DFT results

rhombohedral SnGe₄SeTe₄ (R3m, No. 160), (11-20) surface, 8.4 Å thin film / HSE03 / EA: 4.01 eV
monoclinic In₄Ga₂Al₃Sb₃As₆ (Cm, No. 8) / DFT (PBEsol) / E_f: -0.18 eV per atom
WNi (P4/mmm) / PW91 / density of states within about 0.2 eV of the Fermi energy: 0.957 states/eV per atom
Nb2CP (P63/mmc), (11-20) surface, 4.9 Å film / DFT (r2SCAN) / surface energy: 2.44 J m⁻²
3R-MoS2 (R3m), sheet, 2 layers / r2SCAN+rVV10 (remark: doubtful) / EA: 4.37 eV [experiment: MoS2 (P63/mmc): electron affinity = 4 eV]
monoclinic HfTaS₂Se₂ (Pm, No. 6), neutral vacant S site (Va(S)) (next to 2 Hf and 1 Ta), 24-atom host supercell / PBE+D3(BJ) / density of states within about 0.4 eV of the Fermi energy: 0.409 states/eV per atom
tetragonal Sc₃AlN₄ (I4/mmm, No. 139), Sn atom occupying a Sc lattice site (Sn(Sc)) (site 2 of 2), 1 out of 12 / DFT (PBE) / lattice parameter along the a axis: 4.449 angstrom / c-axis length: 8.819 angstrom / mean dopant–neighbour distance over the 6 closest atoms: 2.247 angstrom / relative change in volume per atom: 0.209 %
AgAlCl4 (C2/m), sheet, 1 layer / PBE+D3(BJ) / CBM effective mass: 0.44 mₑ
tetragonal IrCuAl₄ (I422, No. 97) / MACE-MPA-0 (machine-learned potential) (remark: without LO-TO splitting) / highest-frequency Γ mode without LO–TO splitting: 345 1/cm
trigonal Pt₂Al₃ (P-3m1, No. 164) / PET-OMAD-S (machine-learned potential) / average volume per atom: 15.9 Å^3/atom
Co2GeSi (P21), (100) surface, 9.0 Å film / DFT (PBE) (remark: doubtful: it includes the strain energy of another functional's geometry) / surface energy: 1.41 J m⁻²
rhombohedral SnBiSbTe₄ (R3m, No. 160), two-dimensional (2D) nanosheet, 1-layer / r2SCAN+rVV10 (remark: doubtful) / EA: 4.22 eV
Ba2ZrTiO6 (Fm-3m) / DFT (r2SCAN) / lattice parameter along the a axis: 8.196 angstrom
Cd6Te5Se (P31m), (10-10) surface, 13.9 Å film / DFT (PBE) / EA: 4.18 eV
Ba2SrHf3O9 (Cmmm) / HSEsol / calculated maximum bandgap in the neighbourhood of the Fermi energy: 5.076 eV / calculated energy of the lowest unoccupied state relative to the highest occupied state: 5.076 eV
BaHfS3 (I4/mcm), neutral S vacancy (6-fold site), 30-atom cell, from the pure elements / PET-OMat-S (machine-learned potential) / energy of formation: 2.99 eV
orthorhombic platinum silicide (Pnma, No. 62), (010) surface, 5.5 Å thin film / DFT (PBE) / surface energy: 1.39 J m⁻²
TiWN2 (P-6m2), Bi substituting for W, 1 in 9 / DFT (PBEsol) / substitutional energy: 7.26 eV
Sb4Se3S3 (C2/m) / hybrid DFT (HSE06) (remark: doubtful: the step to a band edge, which was taken from another method's bands, may not hold here) / calculated bandgap energy: 0.00 eV [experiment: Sb4Se3S3 (alloy, Pnma): band gap = 1.33 eV (nanostructure, optical absorption)]
LaY3O6 (P3m1), neutral O interstitial, 30-atom cell, from the pure elements / DFT (PBEsol) / energy of formation: 0.55 eV
Sr2HfZrO6 (I4/m), (100) surface, 8.7 Å film / DFT (PBE) / surface energy: 1.11 J m⁻²
trigonal ScCu₂InO₄ (P-3m1, No. 164), neutral Cu-on-In antisite defect (Cu(In)), biaxially strained by -1% in the (0001) plane, supercell of 32 atoms, pure-element chemical potentials / MACE-MPA-0 (machine-learned potential) / energy of formation: 2.72 eV
tetragonal RuNiAl₃ (I4mm, No. 107), (110) surface, 6.5 Å thin film / DFT (r2SCAN) / density of states within about 0.2 eV of the Fermi energy: 0.404 states/eV per atom
H₂MnO₂, neutral vacant O site (Va(O)) in a sheet, 35-atom host supercell / hybrid DFT (HSE06) (remark: not the ground state; doubtful) / EA: 1.27 eV